DFT results

Formula  Space group  Case  Functional  Remark  Result  experimental value
Ge$_3$Si$_2$C(100) surface  Imm2, #44  5.4 Å thick layer  PET-MAD-S 1.6 (machine-learned potential)  -  surface energy 1.07 J/m2  -
Cd$_3$GeS$_4$  R3m, #160  -  MACE-MPA-0 (machine-learned potential)  -  formation energy -0.45 eV/atom  -
L10 PdAu  P4/mmm, #123  -  DFT (PBE)  doubtful  density of states within about 0.4 eV of the Fermi level 0.742 states/eV per atom  -
Sr$_2$MgB$_2$O$_6$(100) surface  C2/m, #12  4.0 Å thick layer  r²SCAN+rVV10  -  computed band gap 3.09 eV  bulk Sr2MgB2O6 (C2/m): optical gap = 7.21 eV (single crystal, UV cut-off edge in transmission)
ZrV$_2$O$_6$H$_2$  -  neutral Vac$_\text{V}$ in a sheet, simulation box of 33 atoms  DFT (PBE)  doubtful  ionization energy 6.18 eV  -
NbMo(100) surface  Cmmm, #65  4.8 Å thick layer  DFT (PBE)  -  surface energy 2.96 J/m2  -
NbMnGe$_4$(100) surface  C2/m, #12  16.8 Å thick layer  DFT (PBE)  -  mean distance to the nearest neighbour 2.645 Å; distance between the film's outermost nuclei 15.28 Å; shortest distance between two atoms 2.551 Å  -
GeBi$_2$Te$_4$  R-3m, #166  2D sheet, N = 2 layers  rVV10  -  electron affinity 4.45 eV  -
Ag$_5$NiSn$_2$  Pmm2, #25  Ge$_\text{Sn}$ (site 2 of 2), 25% Ge substitution  r2SCAN meta-GGA  -  density of states within about 0.4 eV of the Fermi level 0.300 states/eV per atom  -
Pb3GeS4  -  sheet  SevenNet-l3i5 (machine-learned potential)  doubtful: the cell and its end members may not have kept one structure  energy of mixing from PbS and GeS as such sheets 23.41 meV/atom  -
NaFeF$_3$(110) surface  Cmcm, #63  12.1 Å thick layer  DFT (PBE)  -  electron affinity 3.68 eV  -
BaClBr(100) surface  P4/nmm, #129  7.4 Å thick layer  DFT (PBEsol)  -  electron affinity 2.71 eV  -